DFT (LDA) predicts that Ge2Sn2S3Te (Amm2) has a calculated direct gap Eg,dir of 0.749 eV. MN15 gives SrMg2Bi2 (I4/mmm) a calculated direct gap Eg,dir of 1.195 eV and a 50th-percentile optical transition energy of 3.568 eV. DFT-HSE06 predicts that InAl2P2As (P3m1) (+3% equibiaxial strain in (10-10)) has a calculated direct gap Eg,dir of 1.347 eV. DFT-HSE06 predicts that scheelite-type BaWO4 (I41/a) (-2% biaxial strain in the (001) plane) has a calculated direct gap Eg,dir of 6.458 eV. DFT-PBEsol gives LiScC (F-43m) (uniaxial strain ε = -2% along [111]) a calculated direct gap Eg,dir of 0.880 eV. r2SCAN+D3(BJ)-ATM predicts that Na2Hf2O5 (C2/m) has a calculated direct gap Eg,dir of 4.078 eV. mBJ gives tetragonal BaMoO4 a calculated direct gap Eg,dir of 4.676 eV. When it is measured, the optical gap is 4.47 eV (scheelite, powder, ball-milled 30 min at 850 rpm, crystallite size 27 nm, UV-Vis absorption). HSEsol predicts that AuCu2SbS4 (I-42m) (-2% uniaxial strain along [001]) (remark: doubtful) has a calculated direct gap Eg,dir of 0.462 eV. GW (G0W0@r2SCAN) gives B3 MgTe (ε = +2% along [001], all other strain components zero) a calculated direct gap Eg,dir of 3.896 eV. Experimentally, unstrained MgTe (F-43m) has a band gap of 3.5 eV (quoted in the Experimental column of Table 1). DFT-HSE06 gives YGaAl3N5 (Imm2) (biaxially strained by +1.5% in the (100) plane, cell otherwise fixed) a calculated direct gap Eg,dir of 3.216 eV. DFT-HSE06 gives YLuSi2O7 (C2) a calculated direct gap Eg,dir of 6.566 eV. SOGGA11-X gives AuCOBr (Pmmn) a calculated direct gap Eg,dir of 6.365 eV.